DFT results

- Sn$_3$ZnO$_4$ in Amm2, No. 38, two-dimensional (2D) nanosheet, 1L: r²SCAN (remark: doubtful) ionization potential 5.15 eV
- Li$_2$MgTiO$_4$ in I$\bar{4}$m2, No. 119, (100)-oriented surface, 4.0 Å thick film: HSE ionization potential 6.74 eV
- B$_2$S$_2$O$_9$ in C2, No. 5, two-dimensional (2D) nanosheet, 3-layer stack: r2SCAN+D4 ionization potential 9.93 eV
- indium(III) phosphide, (110)-oriented surface, 10.4 Å thick film: r²SCAN ionization potential 5.40 eV; vs measured: ionisation energy = 5.69 eV ((110) face, photoelectric threshold)
- Al$_2$SiSe in I$\bar{4}$2d, No. 122, (110)-oriented surface, 10.1 Å thick film: HSE03 ionization potential 5.40 eV
- BaSrSi in Pnma, No. 62, (100)-oriented surface, 12.6 Å thick film: r²SCAN ionization potential 1.79 eV
- Cd$_2$ZnS$_2$Te in Cm, No. 8, (010)-oriented surface, 8.3 Å thick film: r2SCAN+SOC ionization potential 5.87 eV
- Tl2Pb2Se3 in C2/m, (110) surface, 8.2 Å film: HISS ionization potential 5.13 eV